Computed values

## BiAlSn6O16 [Cm, No. 8]
r²SCAN results
formation energy: -1.85 eV/atom

## Sr8Hf3Ge5O24 [I4_1/a, No. 88], (112) facet
r²SCAN results
E_surf: 1.43 J m-2

## BaAc4NiS4 [Cmcm, No. 63]
GGA-PBEsol results
calculated band gap: 0.00 eV

## Ni4GaGe3 [P2_1/m, No. 11]
r²SCAN results
modulus of elasticity in shear: 65 GPa
elastic modulus (E): 170 GPa

## pyrochlore Er2Sn2O7
r²SCAN results
remark: 4f levels left out
calculated minimum vertical gap between the valence and conduction bands: 3.57 eV

## AcN2 [P3_121, No. 152], treated as non-magnetic
r²SCAN results
D_calc: 8.79 g/cc
cohesive energy: 5.30 eV/atom
density of states at the Fermi level: 0.489 per eV per atom

## Ge3Sb2O9 [P6_3/m, No. 176]
r²SCAN results
D_calc: 4.73 g/cc
energy relative to the most stable decomposition products: 23 meV/atom
cohesive energy: 4.67 eV/atom

## Ir3Sn7 [Im-3m]
DFT-LDA results
modulus of elasticity in shear: 74 GPa
elastic modulus (E): 189 GPa

## Mg3W2O10 [Pbcn, No. 60], element: O
r²SCAN+U results
surface V_O formation energy: -0.61 eV

## Bi23IrO36 [P1, No. 1]
r²SCAN results
V/N: 16.2 Å³/atom

## farringtonite (Mg3(PO4)2), (031) facet
r²SCAN results
E_surf: 0.97 J m-2

## K2Ba4Ni5TeO18 [P-3m1, No. 164]
r²SCAN+U results
weighted surface energy γ̄ (Wulff shape): 0.67 J m-2
surface area fraction of the dominant form on the equilibrium crystal shape: 73 %
degree of flatness of the equilibrium particle shape: 1

## Ca2TeSe [P6_3/mmc, No. 194]
r²SCAN+rVV10 results
D_calc: 4.12 g/cc
cohesive energy: 4.51 eV/atom

## Sr16Ta7MoO24N7F [Pm, No. 6]
r²SCAN results
maximum local moment m_max: 1.31 Bohr magnetons
magnetization: 0.00 T
ferromagnetic stabilization energy relative to the lowest competing magnetic order: -14 meV per magnetic atom

## LiSr5GdMg5O12 [P2_1, No. 4]
r²SCAN results
modulus of elasticity in shear: 62 GPa
elastic modulus (E): 156 GPa

## LiCuAl2O4 [P-3m1]
r²SCAN results
magnetic moment per atom: 0.00 μB/atom

## AgZnAlTe3 [C222_1, No. 20]
a search for surface states (r²SCAN+rVV10) results
remark: may differ on a face or cut of like energy
calculated total extent of surface states into the band gap: 0.00 eV
calculated extent of occupied surface states into the band gap: 0.00 eV
calculated extent of unoccupied surface states into the band gap: 0.00 eV

## Ti5NbC4 [C2/m, No. 12], (11-2) facet
r²SCAN results
work function φ: 3.83 eV

## HfS2 [P-3m1, No. 164], neutral sulfur monovacancy
r²SCAN with the RPA's correction results
RPA-corrected sulfur vacancy formation energy: 4.26 eV

## Ca(OH)2 [P-3m1]
r²SCAN results
V/N: 10.7 Å³/atom
lab value: volume = 10.96 Å³/atom (diffraction)

## ScAl9N10 [P3m1, No. 156], (11-22) facet
r²SCAN results
remark: may be polar
E_surf: 2.61 J m-2

## K3SbO4 [P2/c], (021) surface
r²SCAN+rVV10 results
E_surf: 0.55 J m-2

## HfGeTe [P4/nmm, No. 129], (001) facet
RPBE results
RPBE adsorption energy of H: 0.84 eV
energy of adsorption of CH3 (GGA-RPBE): 1.78 eV
RPBE-calculated ΔE_ads(H) − ΔE_ads(CH3): -0.94 eV

## Cu3ZnScTe4 [P-43m]
r²SCAN+rVV10 results
V/N: 25.1 Å³/atom